Simulation summary

Calculations on AgAuAl2Se4 in I-4 with DFT (r2SCAN) yield a harmonic mean of the directional hole effective masses of 0.422 m_0 and a largest normal-mode wavenumber at the simulation cell's Brillouin-zone center of 354.3 1/cm.
As measured, unstrained GeBi2Te4 (R-3m) has a highest zone-centre phonon of 152 cm⁻¹ (single crystal, 300 K, Raman scattering). With rVV10, we obtain for GeBi2Te4 in R-3m, No. 166 (-1.5% uniaxial deformation along [0001]) (remark: without LO-TO splitting) a highest-frequency Γ mode without LO–TO splitting of 139 1/cm.
Calculations on Be2CuGaTe4 in I-42m, No. 121 with DFT (LDA) yield a formation enthalpy of -0.28 eV/atom.
Calculations on MgLaScCd in Imm2, No. 44 with SG4 yield a theoretical energy gap of 0.00 eV.
Calculations on Mg3Y3CuSi2 in P-62m, No. 189 with hybrid DFT (HSE06) yield a theoretical energy gap of 0.00 eV.
With r2SCAN+SOC, we obtain for SrLaS2F in P4/nmm, No. 129 a harmonic mean of the directional hole effective masses of 1.467 m_0.
Calculations on In3GaAl2P4As2 in Cm, No. 8 with vdW-DF3-opt1 yield a me* of 0.07 m_0.
Calculations on W2MoNi in P4/mmm, No. 123 with DFT (r2SCAN) yield a formation enthalpy of 0.20 eV/atom.
Experiment gives LaTaN2O (perovskite) an optical gap of 2.0 eV (powder, from absorption onset wavelength, diffuse reflectance). With DFT-PBEsol, we obtain for LaTaN2O in Ima2, No. 46 a theoretical energy gap of 0.92 eV.
With DFT (r2SCAN), we obtain for GeSe2 in I-42d (-3% biaxial strain in the (110) plane) a static dielectric constant ε0 of 9.4.
Experimentally, unstrained SnO2 (P42/mnm) has a volume of 11.91 Å³/atom (diffraction). Calculations on rutile SnO2 in P42/mnm (-0.75% biaxial strain in the (100) plane) with DFT-PBEsol yield a volume of 12.2 Å³ per atom.
Calculations on Ca2Pt5AuAl4 in Cmmm, No. 65 (+0.75% uniaxial deformation along [001]) with DFT (r2SCAN) (remark: without LO-TO splitting) yield a highest-frequency Γ mode without LO–TO splitting of 415 1/cm.
With DFT-PBEsol, we obtain for VPd7 in Fm-3m a net spin moment of 0.14 μB/atom.
With DFT (r2SCAN), we obtain for 2H-AuAlO2 in P63/mmc a calculated density of 9.547 g cm⁻³, a mean nearest-neighbour (NN) spacing of 1.969 Å, a lattice constant a of 2.900 Å, a c lattice constant of 12.22 Å and a mean Al-site bond distance (CN = 6) of 1.922 Å.
Calculations on Li3InAl2Se6 in I-4 with PET-MAD-S 1.6 (machine-learned potential) yield a volume of 24.2 Å³ per atom.
Calculations on Mg2SnS3O in Cm, No. 8 (+1.8% [001]/[010] shear strain) with DFT (r2SCAN) yield a min. optical phonon freq. at Γ (imag. as negative) of 85.32 1/cm.